Simulation summary

tetragonal ordered Sn₀.₁Si₀.₄Ge₀.₅ (space group No. 82) by GFN1-xTB (tight binding) (remark: doubtful) → effective mass of electrons 0.32 mₑ
Nb2O5 (space group Pbam), +1% uniaxial strain along [010] by GGA-PBEsol → effective mass of electrons 0.74 mₑ; vs lab value: unstrained Nb2O5 (phase not stated): electron mass = 3 m_e (density-of-states)
tetragonal vanadium(II) fluoride (space group No. 136), (001) biaxial strain, ε∥ = +1%, ε⊥ = 0 by mBJ → effective mass of electrons 1.79 mₑ
tetragonal NaInRe₂O₈ (space group No. 82) by GGA-PBEsol (remark: doubtful) → effective mass of electrons 2.25 mₑ
PbBrI, sheet by PBE+D3(BJ) → effective mass of electrons 0.31 mₑ
chalcopyrite copper aluminum sulfide (space group No. 122) by GGA-PBEsol → effective mass of electrons 0.20 mₑ; vs lab value: electron mass = 0.12 m_e (single crystal, exciton reflectivity analysis)
YAlGa2N4 (space group R3m) by GGA-PBEsol → effective mass of electrons 0.33 mₑ
cubic ordered Na₀.₇₅Li₀.₂₅Cl (space group No. 215) by MS2 → effective mass of electrons 0.50 mₑ
tetragonal PZT 50/50 (space group No. 123), relaxed from P4/mmm by DFT-LDA → effective mass of electrons 0.27 mₑ
rhombohedral Ga₅Al₃P₄As₄ (space group No. 160) by GGA-PBEsol → effective mass of electrons 0.10 mₑ
trigonal WMo₃Se₅Te₃ (space group No. 156) by rev-vdW-DF2 (remark: doubtful) → effective mass of electrons 0.74 mₑ
rhombohedral zinc(II) oxide (space group No. 166) by PBE+D3(BJ) → effective mass of electrons 0.18 mₑ; vs lab value: ZnO (P63mc): electron mass = 0.24 mₑ
monoclinic GeSi₂O₆ (space group No. 5), uniaxial [001] strain of -2.4% by GGA-PBE → effective mass of electrons 0.54 mₑ
orthorhombic CaTi₂O₅ (space group No. 59), under 5 GPa pressure by PBE+rVV10L (remark: doubtful) → effective mass of electrons 1.13 mₑ
orthorhombic ordered AlP₀.₄As₀.₆ (space group No. 44) by GGA-PBEsol (remark: doubtful) → effective mass of electrons 0.31 mₑ
rhombohedral zinc metastannate (space group No. 161) by GGA-PBE → effective mass of electrons 0.17 mₑ